Computed values

crystal & space group & system & method & remark & volume [Å³/atom] & expt. \\
\hline
Mg$_2$S$_3$Te$_2$Zn$_3$ & R3m, no. 160 & - & PET-OMAD-S (machine-learned potential) & - & 24 & - \\
VPd2Al & Fm-3m & - & r²SCAN & not the ground state & 15 & - \\
Cu$_2$Ni$_3$Y & P6/mmm, no. 191 & ε$_{biax}$ = +1.5% in the (0001) plane & vdW-DF3-opt2 & - & 14 & - \\
Y2CoGe3 & Cm & - & N12 & - & 18 & - \\
CuLaO$_3$ & R$\bar{3}$c, no. 167 & ε_[11$\bar{2}$0] = +2.4%, uniaxial & HSE & doubtful: it relaxed to a cell whose proportions differ from the given one's by over 8% & 12 & unstrained CuLaO3 (R-3c): volume 11.54 Å³/atom (diffraction) \\
ILi$_4$N & P4/nmm, no. 129 & - & PET-MAD-S 1.6+D3(BJ) (machine-learned potential) & - & 20 & - \\
Sr2MnZnO2S2 & Cm & - & GGA-PBEsol & - & 19 & - \\
CuFeSb & P4/nmm, no. 129 & - & HISS & - & 17 & - \\
NaAuO2 & Cmcm & - & PBEsol+D3(BJ) & - & 14 & - \\
As$_4$BeCdGe$_2$ & I$\bar{4}$, no. 82 & - & GGA-PBEsol & - & 22 & - \\
LuAl & Pm-3m & +1.6% uniaxial strain along [001] & SevenNet-l3i5 (machine-learned potential) & - & 22 & - \\
CuAgIn & Cc & - & MS0 & - & 17 & - \\
PbS2 & Pnnm & - & PET-MAD-S 1.6 (machine-learned potential) & - & 28 & - \\
ordered SnSe$_{0.2}$Te$_{0.8}$ & R$\bar{3}$m, no. 166 & - & r2SCAN+SOC & - & 31 & - \\
BaO$_5$Ti$_2$ & C2, no. 5 & - & Hartree-Fock & - & 13 & volume 12.70 Å³/atom (293 K, diffraction) \\
CaFe$_2$NSi$_2$ & I4/mmm, no. 139 & - & MACE-MPA-0 (machine-learned potential) & - & 13 & - \\
Sb2S3 & P21/c & - & r2SCAN+D3(BJ) & - & 26 & Sb2S3 (Pnma): volume 24.41 Å³/atom (diffraction) \\
KNaS$_2$Zn & P3m1, no. 156 & - & HSE & - & 25 & - \\
Cr$_3$Ge & Pm$\bar{3}$m, no. 221 & - & GGA-PBEsol & - & 12 & - \\
HgSeSn & Cmme, no. 67 & - & r2SCAN+rVV10 & - & 26 & - \\
ordered Sn$_{0.3}$Ge$_{0.1}$Si$_{0.6}$ & R3m, no. 160 & - & optB88-vdW & - & 25 & - \\
BeBi$_4$CdGe$_2$ & I$\bar{4}$, no. 82 & - & r2SCAN+SOC & - & 32 & - \\
GeLi$_2$SSe$_3$Sn & Cm, no. 8 & ε$_{biax}$ = -0.8% in the (100) plane & SevenNet-0 (machine-learned potential) & - & 25 & - \\
YCu2Al3 & P6/mmm & - & r2SCAN+SOC & - & 16 & - \\
CsNO$_2$ & Imm2, no. 44 & - & r²SCAN & - & 25 & - \\
CrMoNi$_{10}$ & I4/mmm, no. 139 & - & PET-OMat-S (machine-learned potential) & - & 11 & - \\
tetragonal scheelite BiO$_4$V & I4$_1$/a, no. 88 & ε$_{biax}$ = -3% in the (110) plane & optB88-vdW & - & 13 & unstrained BiO4V (Pbcn): volume 13.44 Å³/atom (diffraction) \\
F$_6$HfV & Fm$\bar{3}$m, no. 225 & - & LDA & - & 16 & volume 16.25 Å³/atom (diffraction) \\
AlBN$_2$ & R3m, no. 160 & - & r²SCAN & - & 8 & - \\
Mo$_2$N & Pmmn, no. 59 & - & LDA & - & 12 & Mo2N (I41/amd): volume 11.76 Å³/atom (diffraction) \\
Ag$_8$Au$_2$InSb & C2/m, no. 12 & at 5 GPa & GGA-PBEsol & - & 17 & - \\
InN$_4$Sc$_2$Y & Cmmm, no. 65 & - & rev-vdW-DF2 & - & 13 & - \\